Calculated properties

r2SCAN run on monoclinic Fe4Zr2HfAs4 (No. 6) finished: maximum spin moment within an atomic sphere = 2.63 μB
r²SCAN+U run on monoclinic V2ZnO4 (No. 8) finished: maximum spin moment within an atomic sphere = 1.51 μB [expt.: V2ZnO4 (Fd-3m): ordered moment 0.65 μB (for V, in the slightly tetragonal phase below 51 K, at 1.8 K, by neutron diffraction, on a powder)]
r²SCAN+U+rVV10 run on monoclinic MnLiBr3 (No. 11) finished: maximum spin moment within an atomic sphere = 4.49 μB
r2SCAN run on orthorhombic CoMn2Ge (No. 44) finished: maximum spin moment within an atomic sphere = 3.50 μB
r2SCAN run on tetragonal PdCo2Ti3 (No. 123) finished: maximum spin moment within an atomic sphere = 1.39 μB
r²SCAN+rVV10 run on monoclinic Cs2Br5Cl12 (No. 12) finished: maximum spin moment within an atomic sphere = 0.21 μB
r²SCAN+U run on FeInTeO6 (P42nm) finished: maximum spin moment within an atomic sphere = 4.05 μB, relative energy of the lowest-lying non-altermagnetic spin structure (lowest altermagnet taken as zero) = -9.5 meV per magnetic atom
r²SCAN+U+rVV10 run on TlCu2SnCl8 (P-1) finished: maximum spin moment within an atomic sphere = 0.31 μB